First-principles data

* Ga8PAs4Sb3 (R3m, no. 160), neutral phosphorus-on-antimony antisite defect (site 1 of 3), 48-atom cell: HISS theoretical widest gap near the Fermi level 0.357 eV, theoretical gap between filled and empty levels 0.357 eV
* Cu4In3AlSe8 (P1, no. 1), zinc-for-indium substitution (site 1 of 3), 1 in 6: HSE theoretical widest gap near the Fermi level 1.195 eV, theoretical gap between filled and empty levels 0.000 eV [observed: CuIn0.75Al0.25Se2 (alloy, I-42d): band gap 1.2 eV (film, optical transmission)]
* MgB4 (Pnma, no. 62), tin-for-boron substitution (5-fold site), 1 in 32: HSE theoretical widest gap near the Fermi level 0.265 eV, theoretical gap between filled and empty levels 0.000 eV
* Cd3HgTe4 (P3m1), neutral Cd vacancy (site 2 of 3), 32-atom cell: DFT-LDA theoretical widest gap near the Fermi level 0.249 eV, theoretical gap between filled and empty levels 0.000 eV [observed: Cd0.75Hg0.25Te (alloy, F-43m): optical gap 1.15 eV (film, electrodeposited as x = 0.72, annealed at 300 C with Hg loss, optical absorption)]